Simulation summary

NiAs-type scandium monotelluride, [11$\bar{2}$0] axis strained by +3%, remaining dimensions unchanged
functional: optB86b-vdW
density of states within about 0.2 eV of the Fermi energy: 0.907 states/eV per atom

Ga3Al2AsSb4 (Imm2)
functional: DFT-LDA
theoretical E$_{g}$^dir: 0.176 eV

Ti$_{3}$GeO$_{8}$ (C222)
functional: DFT (PBEsol)
shear sound speed (polycrystalline): 3.851 km/s
Debye temperature (elastic): 576.4 K

CuGePAs (R3m)
functional: DFT (PBEsol)
atomic volume: 19.6 Å³ per atom

V$_{3}$W$_{2}$ (I4/mmm)
functional: DFT (PBEsol)
lowest zone-centre optic mode frequency (negative when imaginary): 88.56 cm⁻¹

TiPtNi$_{2}$ (P4/mmm)
functional: PET-OMat-S (machine-learned potential)
atomic volume: 13.0 Å³ per atom

CdHgS$_{2}$ (R3m)
functional: r2SCAN meta-GGA
remark: without LO-TO splitting
top zone-centre optical mode: 291 cm⁻¹

MgZnS$_{2}$ (I4$_{1}$/amd)
functional: DFT (PBEsol)
ΔE$_{f}$: -1.02 eV/atom

In4Al3P6Sb (Cm), +1.5% shear strain between [001] and [010]
functional: DD-RSH-CAM
theoretical band gap: 1.79 eV

Sn6STe5 (P-3m1), on the lattice of Pb6STe5
functional: HISS+SOC
theoretical E$_{g}$^dir: 0.306 eV

magnesium boron nitride (P6$_{3}$/m)
functional: WC
energy relative to the P4/mmm phase: -65.73 meV per atom

L12 MnNi$_{3}$, -2% uniaxial strain parallel to [110]
functional: r2SCAN meta-GGA
atomic volume: 11.1 Å³ per atom
measured: unstrained MnNi3 (Pm-3m): volume 11.60 Å³/atom (diffraction)